Simulation summary

Within r²SCAN, Sc5N4 in #166 is found to have a Wulff shape elongation of 1, a flatness of the crystal's equilibrium form of 1.05, a Wulff-averaged surface energy of 1.37 J/m2 and a formation energy of a 5 nm nanoparticle of -1.782 eV/atom. Dilute-limit Zr incorporation in Ta5NbC4 in #12 was studied in r²SCAN, where its zirconium heat of solution equals -0.96 eV, its dissolution energy of zirconium at saturation equals 0.36 eV and its V(cell with one Zr solute) − V(pristine cell) equals 3.4 Å³. Ni2Cu in #164 was studied in r²SCAN, where its ΔEf equals 0.04 eV/atom. Y3Co13B2 in #191 was studied in r²SCAN, where its D_calc equals 7.60 g/cm^3, its E_hull (compound itself excluded from the hull) equals 52 meV atom⁻¹, its energy of cohesion equals 4.95 eV/atom and its DOS(EF) equals 0.91 per eV per atom. YPdGa5 in #123 was studied in r²SCAN, where its ΔEf equals -0.53 eV/atom. Ga3SiCN3 in Pm was studied in r²SCAN, where its ΔEf equals -0.59 eV/atom. Dy3Ag6Sn5 in #71 was studied in r²SCAN+rVV10, where its ΔEf equals -0.41 eV/atom. Within r²SCAN, the (10-14) facet of Fe2Co3Ge in #164 is found to have a surface formation energy of 2.20 J/m2. Within DD-RSH-CAM with spin-orbit coupling, layered perovskite strontium pyroniobate in #36 is found to have a theoretical lowest direct band-to-band transition energy minus band gap in DD-RSH-CAM of 0.22 eV. Within r²SCAN, Sc4PS3 in #221 is found to have a rigidity modulus of 67 GPa and an E of 166 GPa. SnGe4O9 in #5 was studied in r²SCAN, where its ΔEf equals -1.69 eV/atom. sulvanite-type copper tantalum selenide was studied in r²SCAN, where its average volume per atom equals 22.8 Å³/atom. Within r²SCAN, the (0001) surface of Zr5Sn4 in P63/mcm is found to have a workfunction of 3.72 eV. Within band alignment (HSE06, as a correction to r²SCAN), the (001) facet of calcium pyrovanadate in #2 (remark: about 0.3 eV less on a face of like energy) is found to have a ΔEc relative to GaN (HSE06) of -0.03 eV and a lower of the electron and hole barriers from GaN (HSE06, most stable facet) of -0.03 eV. Ba8Sr8HfTi15O48 in #44 was studied in r²SCANh, where its ΔEf equals -3.46 eV/atom. Zr3NbC2N2 in #166 was studied in r²SCAN, where its rigidity modulus equals 180 GPa and its E equals 440 GPa. Within r²SCAN, the (210) facet of SrPdSi in #198 is found to have a workfunction of 3.54 eV. Within r²SCAN, V5C2 in #15 is found to have a Wulff shape elongation of 1.1, a flatness of the crystal's equilibrium form of 1.059, a proportion of the equilibrium particle surface occupied by the dominant facet type of 17 %, a Wulff-averaged surface energy of 3.04 J/m2, a formation energy of a 5 nm nanoparticle of -0.198 eV/atom and an equilibrium crystal shape (ECS) sphericity Ψ of 0.96. Within r²SCAN, Sm3GaO6 in #36 is found to have an average volume per atom of 14.2 Å³/atom. When it is measured, the volume is 14.28 Å³/atom (diffraction). InSiSb in #164 was studied in r²SCAN+rVV10, where its average volume per atom equals 29.4 Å³/atom. Within r²SCAN, the (10-10) facet of GaHf3N2 in #194 (remark: on (10−10), next to Ga and Hf, at a higher saddle than the lowest, with the bond at 1.60 Å) is found to have a DFT-r2SCAN transition-state energy for bond cleavage in N2 of 0.72 eV. Within a hydrogen-like model (on r²SCAN's band mass), Cl_O in calcium metagermanate perovskite in #62 (remark: a hydrogen-like estimate) is found to have a donor ionization energy of 0.02 eV and a min(ET − EV, EC − ET) for the deepest defect level of 0.02 eV. The (11-20) surface of Cs4CaF6 in R-3c was studied in r²SCAN+rVV10, where its IP equals 6.20 eV. Within r²SCAN, LuMoO4 in P-1 is found to have a ΔEf of -2.83 eV/atom.